Compound, Symmetry, System, Method, Remark, Result, lab value
V3Ga3N8, "Pm, No. 6", [001] axis strained uniaxially by +1.5%, PET-OMat-S (machine-learned potential), -, volume 12.9 Å³ per atom, -
ordered Sn0.125Si0.375Ge0.5, "Pmm2, No. 25", "under biaxial strain of +2% in the (001) plane, other dimensions fixed", GFN1-xTB (tight binding), without LO-TO splitting, highest zone-center phonon frequency 316 cm⁻¹, -
corundum-type titanium(III) oxide, "R-3c, No. 167", +0.5% (10-10) biaxial strain, DFT-PBEsol, doubtful, density of states within about 0.2 eV of the Fermi level 0.417 states/eV per atom, -
NbZrN2, "P4/mmm, No. 123", -, DFT-PBEsol, -, lowest optical phonon at the zone centre (negative if imaginary) 159.9 cm⁻¹, -
GeTiO4, "P-3m1, No. 164", [11-20] axis strained uniaxially by +2.25%, DFT (LDA), -, calculated band gap 2.82 eV, -
PtNi4Ge, "P-6m2, No. 187", -, MACE-MPA-0 (machine-learned potential), -, bulk modulus 190 GPa, -
GeBi2Te4, "I-4m2, No. 119", -, DFT (r2SCAN), -, volume 33.6 Å³ per atom, GeBi2Te4 (R-3m): volume 29.61 Å³/atom (diffraction)
beta-germanium nitride, -, [0001] axis strained uniaxially by +2.4%, DFT-PBEsol, doubtful: it includes the strain energy of another functional's geometry, energy relative to the unstrained cell 4.432 meV/atom, -
ZnMnSe2, "C2/m, No. 12", -, PBEsol+U, -, largest spin moment on one atom 4.482 μB, -
hafnium ditelluride, "P-3m1, No. 164", +3.6% (0001) biaxial strain, DFT-PBE, -, density of states within about 0.2 eV of the Fermi level 0.232 states/eV per atom; mean Fermi velocity 4.039 10⁵ m/s, -
δ′-niobium nitride, "P6_3/mmc, No. 194", -, MACE-MPA-0 (machine-learned potential), -, elastic constant C44 182.5 GPa; Poisson's ratio (Hill average) 0.277; longitudinal speed of sound in a polycrystal 8.552 km/s; transverse speed of sound in a polycrystal 4.752 km/s; elastic Debye temperature 711.3 K, "NbN (hexagonal epsilon-NbN, P63/mmc): Poisson's ratio 0.272 (ceramic, 300 K, ultrasonic interferometry), longitudinal speed of sound 8.77 km/s (ceramic, 300 K, ultrasonic interferometry), transverse speed of sound 4.91 km/s (ceramic, 300 K, ultrasonic interferometry), Debye temperature 738 K (ceramic, 300 K, from elastic constants, ultrasonic interferometry)"
gadolinium scandate, "P3m1, No. 156", -, DFT-PBE, -, net magnetic moment 1.40 μB per atom, -
PbSnSTe, "Pmn2_1, No. 31", -, DFT (LDA), -, calculated band gap 0.25 eV, -
InGa2As3, P63mc, -, r²SCAN+D3(BJ)-ATM, -, volume 24.3 Å³ per atom, -
parkerite-type Bi2Ni3S2, -, -, DFT (r2SCAN), -, density of states within about 0.4 eV of the Fermi level 0.342 states/eV per atom, -
Ti2NbHfO8, "Cm, No. 8", -0.75% (001) biaxial strain, DFT-PBEsol, -, lattice constant a 12.52 Å; lattice constant b 3.839 Å; lattice constant c 6.701 Å; density 5.340 g/cm³; mean distance to the nearest neighbour 1.897 Å; shortest distance from O to its first shell of neighbours 1.802 Å, -
AlIn2As3, "P3m1, No. 156", [1-100] axis strained uniaxially by -3%, DFT-PBEsol, -, lattice constant a 4.123 Å; lattice constant c 10.35 Å; density 5.140 g/cm³; mean distance to the nearest neighbour 2.524 Å; shortest distance from In to its first shell of neighbours 2.583 Å; longest distance from In to its first shell of neighbours 2.635 Å, -
ordered In0.5Ga0.5S, "P-6m2, No. 187", [0001] axis strained uniaxially by +3%, PBE+D3, -, volume 25.1 Å³ per atom, -
MoNbN2, "Pmm2, No. 25", -, DFT-PBEsol, -, density of states within about 0.2 eV of the Fermi level 0.394 states/eV per atom; mean Fermi velocity 4.625 10⁵ m/s, -
Ba-122 (Ba122), -, -, MS2, -, density of states within about 0.2 eV of the Fermi level 0.645 states/eV per atom, -
ordered Sn0.5Si0.5O2, "F-43m, No. 216", -, DFT-PBEsol, without LO-TO splitting, highest zone-center phonon frequency 1084 cm⁻¹, -
Zn2NaGe2, "I4/mmm, No. 139", [001] axis strained uniaxially by +2%, DFT (r2SCAN), without LO-TO splitting, highest zone-center phonon frequency 241 cm⁻¹, -
rock-salt silicon carbide, -, -, DFT-PBE, -, density 3.994 g/cm³; mean distance to the nearest neighbour 2.027 Å; lattice constant a 4.055 Å; shortest distance from Si to another atom 2.027 Å, SiC (phase not stated): density 3.21 g/cm³ (300 K)
Fe4GeSi3, R3, -1% biaxial strain in the (0001) plane, MACE-MPA-0 (machine-learned potential), -, "energy relative to the unstrained cell 2.767 meV/atom; mean in-plane stress, positive in tension -4.038 GPa", -
NiTiSi4, "P2/c, No. 13", -, DFT-PBE, -, density of states within about 0.4 eV of the Fermi level 0.348 states/eV per atom, -
Tl4Pt, "Im-3m, No. 229", pressure: 3 GPa, DFT-PBEsol, -, volume 26.6 Å³ per atom, -
Hf3Ta3BC5, Cm, -, DFT-PBEsol, -, shortest distance from C to its first shell of neighbours 2.226 Å; longest distance from C to its first shell of neighbours 2.310 Å, -
GeTi3O8, P312, -1.5% uniaxial strain along [0001], DFT (r2SCAN), -, lowest optical phonon at the zone centre (negative if imaginary) -45.66 cm⁻¹, -
W2ZrN3, P3m1, on the lattice of W2MoN3, DFT-PBE, -, density of states within about 0.4 eV of the Fermi level 0.477 states/eV per atom, -
NiPtGe2, "Pmc2_1, No. 26", -1.6% (001) biaxial strain, WC, -, calculated band gap 0.00 eV, -
TiSi3O8, "P3m1, No. 156", "under biaxial strain of +4.5% in the (10-10) plane, other dimensions fixed", optB88-vdW, -, hole mass (harmonic mean over directions) 1.507 m_e, -
AlNiCoFe, "P4mm, No. 99", -, DFT (LDA), -, density of states within about 0.2 eV of the Fermi level 0.873 states/eV per atom; mean Fermi velocity 2.484 10⁵ m/s; spin polarisation near the Fermi level -58.50 %; largest spin moment on one atom 2.913 μB, -